Simulation summary

| crystal | space group | system | method | remark | result | measured |
|---|---|---|---|---|---|---|
| monoclinic Cu₂Ga₂TeSe₃ (001) | C2, #5 | terminated by Cu over Te, from the bulk band edges | r2SCAN | - | CBM depth below vacuum 4.28 eV | - |
| orthorhombic Pb₃ZrTi₂O₉ (lead zirconium titanium oxide) | Pmm2, #25 | (110) surface plane, terminated by half a layer of O over PbTiO, 2 O and PbZrO, from the bulk band edges | r2SCAN | - | ionisation energy 6.13 eV | - |
| hexagonal Y₃CuGeS₇ (101̄0) | P6₃, #173 | terminated by S over S and Y, from the bulk band edges | HSE06 | - | CBM depth below vacuum 3.43 eV | - |
| TeO3 | Pnna | (001) surface, ending in half a plane of O over Te | r2SCAN | - | occupied surface-state level above the bulk VBM 0.60 eV; half the trace of the surface stress tensor (tensile positive) -0.5 N/m | - |
| ZrMo2O8 | C2/m | O vacancy, site 4i at 0.16 0 0.28 | DD-RSH-CAM | further charges may be stable | (2+/+) level relative to the valence band maximum 4.24 eV; (2+/+) level's depth below the conduction band minimum 1.68 eV | - |
| β-Ga2O3 | C2/m | Li on Ga's site next to N on O's site | PBE0 | Li_Ga–N_O(+5) has rearranged away from the named sites; the host may rearrange around Li_Ga–N_O(+5); Li_Ga–N_O(+5) may not be converged | pairing energy (positive = bound) for (Li_Ga–N_O)••••• formed from Li_Ga• + N_O•••• 3.84 eV | - |
| InF3 | R-3c | interstitial Li, in the growth that favours it most | r²SCAN with HSE06 band edges | further charges may be stable | midgap formation energy -2.09 eV | - |
| monoclinic BiCuO₂ (bismuth copper oxide) | P2₁/m, #11 | substitutional nickel on the copper site | HSE06 | - | (+/0) level relative to the valence band maximum 0.78 eV; (+/0) level's depth below the conduction band minimum 1.05 eV | - |
| monoclinic intermetallic TiW (010) | P2₁/m, #11 | terminated by TiW over TiW | r2SCAN | - | WF 4.58 eV | - |
| cubic MgCd₇Te₈ (magnesium cadmium telluride) | F4̄3m, #216 | Teᵢ migration, path: the easiest | HSE06 on a learned potential's paths | - | migration energy barrier 0.27 eV | - |
| orthorhombic CaNb₂O₄ (calcium niobium oxide) | Pbcm, #57 | substitutional nitrogen on the oxygen site, Wyckoff 8e, x = 0.01, y = 0.14, z = 0.5 | HSE06 | - | (0/−) level relative to the valence band maximum 0.07 eV; (0/−) level's depth below the conduction band minimum 2.00 eV | - |
| diamond-cubic Ge | - | vacancy-oxygen pair (V_Ge–Oᵢ) | r2SCAN | - | (0/−) level relative to the valence band maximum 0.14 eV; (−/2−) level relative to the valence band maximum 0.40 eV | - |
| Sr2BiIrO6 | R-3 | (0001) surface, ending in half a plane of Bi over Sr | r2SCAN | - | half the trace of the surface stress tensor (tensile positive) 2.8 N/m | - |
| triclinic C₁₂H₂AgBr₂N₄ | P1̄, #2 | - | r²SCAN+rVV10 | - | average volume per atom 13.3 Å^3/atom | volume 13.69 Å³/atom (110 K, diffraction) |
| hexagonal intermetallic YbHgSn (0001) | P6₃mc, #186 | terminated by Sn over Hg | r2SCAN | - | WF 4.45 eV | - |
| tetragonal intermetallic BaAuSn₃ (101) | I4mm, #107 | terminated by Ba over Sn and Sn | r2SCAN | - | WF 2.18 eV | - |
| orthorhombic Li₃P₇ (lithium phosphide) | P2₁2₁2₁, #19 | hydrogen in an interstitial position | HSE06 | - | (+/−) level relative to the valence band maximum 1.37 eV; (+/−) level's depth below the conduction band minimum 1.17 eV | - |
| triclinic TeSe | P1, #1 | hydrogen in an interstitial position | r²SCAN+rVV10 with HSE06 band edges | - | (+/−) level relative to the valence band maximum 0.74 eV; (+/−) level's depth below the conduction band minimum 0.27 eV | - |
| 4H-SiC | P6₃mc, #186 | silicon-fluorine pair (Si_C–Fᵢ) | r2SCAN | - | pairing energy (positive = bound) for (Si_C–Fᵢ)• formed from Si_C× + Fᵢ• 1.55 eV; pairing energy (positive = bound) for (Si_C–Fᵢ)′ formed from Si_C× + Fᵢ′ 0.26 eV | - |
| triclinic C₁₇H₁₇ClN₂O₃ | P1̄, #2 | oxygen vacancy, atomic position 2i: 0.36, 0.1, 0.65 | r²SCAN+rVV10 with HSE06 band edges | Its formation energy is below zero at every Fermi level, so either the crystal takes up this defect in bulk, or a competing phase that would limit it isn't listed | zero-phonon transition energy for hole capture by the q = -1 defect 2.90 eV; reorganisation energy λ for hole capture by a centre of charge -1 0.55 eV; mean phonon energy Eph for capture of a hole by the -1 charge state 127 meV; classical energy barrier for hole capture by multiphonon emission at charge -1 2.51 eV; luminescence peak if a centre of charge -1 captures a hole radiatively 2.35 eV; emission linewidth at room temperature for hole capture by the -1 charge state 0.63 eV | - |
| tetragonal intermetallic Sc₅IrIn₄ (100) | P4/mmm, #123 | terminated by Ir (out of IrIn₄) over 3 Sc (out of 5 Sc) and IrIn₄ | r2SCAN | - | WF 3.74 eV | - |
| monoclinic Ge(SeO₃)₂ (001) | P2₁/c, #14 | terminated by O over Se | r2SCAN | - | occupied surface-state level above the bulk VBM 0.94 eV; half the trace of the surface stress tensor (tensile positive) 0.4 N/m | - |
| rhombohedral Bi₃P (bismuth phosphide) | R3m, #160 | - | r²SCAN+rVV10 | - | minimum Bi–P interatomic distance 2.78 Å; NN Bi–Bi separation 3.02 Å | - |
| TlBiTe2 | R-3m | F on Te's site | HSE06 | further charges may be stable | (+/3−) level relative to the valence band maximum 0.65 eV; (+/3−) level's depth below the conduction band minimum 0.01 eV | - |
| orthorhombic Ti₃B₄ (titanium boride) | Immm, #71 | (011) surface plane, terminated by half a layer of Ti over Ti and B | r2SCAN | - | half the trace of the surface stress tensor (tensile positive) 1.3 N/m | - |
| orthorhombic BaZnF₄ (barium zinc fluoride) | Cmc2₁, #36 | substitutional lithium on the zinc site | r²SCAN with HSE06 band edges | further charges may be stable | zero-phonon line for electron capture in charge state 0 5.29 eV; relaxation energy E_rel (electron capture, initial charge 0) 1.72 eV; average phonon energy ⟨ħω⟩ for electron trapping at a defect of charge 0 60 meV; lower bound on the Huang–Rhys factor S for electron capture in charge state 0 28.5; classical NMP barrier (e⁻ capture, initial charge state 0) 1.87 eV; peak photon energy emitted if electron capture by the 0 charge state is radiative 3.58 eV | - |
| monoclinic TiSn₉O₂₀ (titanium tin oxide) | C2/m, #12 | tin vacancy, 4i site at (0.4, 0, 0.9), under the growth conditions most favorable for the defect | r²SCAN with HSE06 band edges | - | defect formation energy ΔHD,q (q = +1, EF = EV) 7.22 eV; defect formation energy ΔHD,q (q = 0, EF = EV) 8.57 eV; defect formation energy ΔHD,q (q = -1, EF = EV) 10.01 eV; defect formation energy ΔHD,q (q = -2, EF = EV) 11.99 eV; defect formation energy ΔHD,q (q = -3, EF = EV) 13.54 eV; defect formation energy ΔHD,q (q = -4, EF = EV) 15.82 eV | - |
| monoclinic YCuTeS | P2₁/c, #14 | tellurium vacancy, under the most favorable growth conditions for the defect | r²SCAN with HSE06 band edges | further charges may be stable | defect formation energy ΔHD,q (q = +2, EF = EV) 0.89 eV; defect formation energy ΔHD,q (q = 0, EF = EV) 2.08 eV | - |
| Ruddlesden-Popper Ba₂ZrS₄ | - | substitutional aluminum on the zirconium site, under the most favorable growth conditions for the defect | r²SCAN+rVV10 with HSE06 band edges | The perfect crystal gains by a distortion that a defect or a carrier set off in another calculation, so it is probably unstable at 0 K, and these numbers are for the undistorted form | defect formation energy ΔHD,q (q = +3, EF = EV) 1.68 eV; defect formation energy ΔHD,q (q = +2, EF = EV) 1.24 eV; defect formation energy ΔHD,q (q = 0, EF = EV) 1.43 eV; defect formation energy ΔHD,q (q = -1, EF = EV) 1.86 eV | - |
| monoclinic Na₂BeB₂O₅ | C2/c, #15 | substitutional nitrogen on the oxygen site, Wyckoff 4e, x = 0, y = 0.43, z = 0.25 | HSE06 | - | (3+/+) level relative to the valence band maximum 0.08 eV; (3+/+) level's depth below the conduction band minimum 6.69 eV; (+/0) level relative to the valence band maximum 1.05 eV; (+/0) level's depth below the conduction band minimum 5.71 eV; (0/−) level relative to the valence band maximum 3.24 eV; (0/−) level's depth below the conduction band minimum 3.52 eV | - |
| orthorhombic MgScGaO₄ (magnesium scandium gallium oxide) | Imma, #74 | substitutional nitrogen on the oxygen site, atomic position 8i: 0.24, 0.25, 0.0 | r²SCAN with HSE06 band edges | - | unpaired-spin count for q = +1 2; unpaired-spin count for q = 0 1; unpaired-spin count for q = -1 0.00 | - |
| Ba2PtSi | R3m | - | r²SCAN+rVV10 | - | ΔHf -0.73 eV/atom | - |